Computed values

stillwellite-type BLaO₅Si (space group P3₁, #144) by r²SCANh → atomic volume 11.5 A^3/atom [experiment: volume = 11.33 Å³/atom (diffraction)]
CuBe₂GaSe₄ (copper beryllium gallium selenide) (space group I4̄2m, #121) by HSE06 hybrid DFT → atomic volume 19.5 A^3/atom
Y3WO7 (space group C2221) by r2SCAN meta-GGA → atomic volume 13.0 A^3/atom
B₂MoO₉Pr₂ (space group P1̄, #2) by r²SCAN+rVV10 → atomic volume 12.7 A^3/atom [experiment: volume = 12.74 Å³/atom (291 K, diffraction)]
Ca-Ag-Ga compound Ca₂AgGa₃ (space group Cm, #8) by r2SCAN meta-GGA → atomic volume 21.4 A^3/atom
L12 TiPt3 (space group Pm-3m) by r2SCAN meta-GGA → atomic volume 15.1 A^3/atom [experiment: volume = 14.80 Å³/atom (diffraction)]
InSnSe (indium tin selenide) (space group R3̄m, #166) by r²SCAN+rVV10 → atomic volume 31.6 A^3/atom
AsSe₂ (space group P3̄m1, #164) by r²SCAN+rVV10 → atomic volume 23.2 A^3/atom